Calculated properties

BLYP predicts that Cr23C6 (space group Fm-3m) has a spin magnetic moment of Cr of 0.00 μB. DFT (LDA) gives zircon-type YCrO₄ a spin magnetic moment of Cr of 0.67 μB. AM05 predicts that Cr₂O₃ (space group R3̄c) has a spin magnetic moment of Cr of 2.10 μB. As measured, it has an ordered moment of 2.76 μB (corundum, for Cr). PBEsol with its own U and V predicts that CrCl₃ (space group C2/m) (r2SCAN+U+rVV10 relaxed structure) has a spin magnetic moment of Cr of 2.89 μB. Experiment gives CrCl3 (vacancy-ordered CdCl2 type) an ordered moment of 3 μB (for Cr). optB88-vdW predicts that orthorhombic Cr₇C₃ has a spin magnetic moment of Cr of 0.00 μB. hybrid DFT (HSE06) gives CaTi2O4-type MgCr₂O₄ a spin magnetic moment of Cr of 2.40 μB. Experimentally, MgCr2O4 (I41/amd) has an ordered moment of 1.63 μB (for Cr, neutron powder diffraction). optB88-vdW predicts that spinel ZnCr₂S₄ (space group Fd3̄m) has a spin magnetic moment of Cr of 2.63 μB. HSEsol predicts that 1T-CrTe2 (space group P-3m1) has a spin magnetic moment of Cr of 3.21 μB. vdW-DF3-opt2 gives B20 CrSi a spin magnetic moment of Cr of 0.00 μB. r2SCANh gives L12 CrPt₃ (space group Pm3̄m) a spin magnetic moment of Cr of 3.32 μB and a spin magnetic moment of Pt of 0.13 μB. In experiments on it, the ordered moment is 2.22 μB (for Cr, 300 K, ordered alloy) and the ordered moment is 0.27 μB (Cu3Au (L1_2) type, for Pt, 298 K, antiparallel to Cr moment, neutron diffraction). HSEsol predicts that Cr₂N (space group P3̄1m) has a spin magnetic moment of Cr of 2.42 μB. rVV10 predicts that orthorhombic Cr₃C₂ has a spin magnetic moment of Cr of 0.00 μB and a spin magnetic moment of C of 0.00 μB.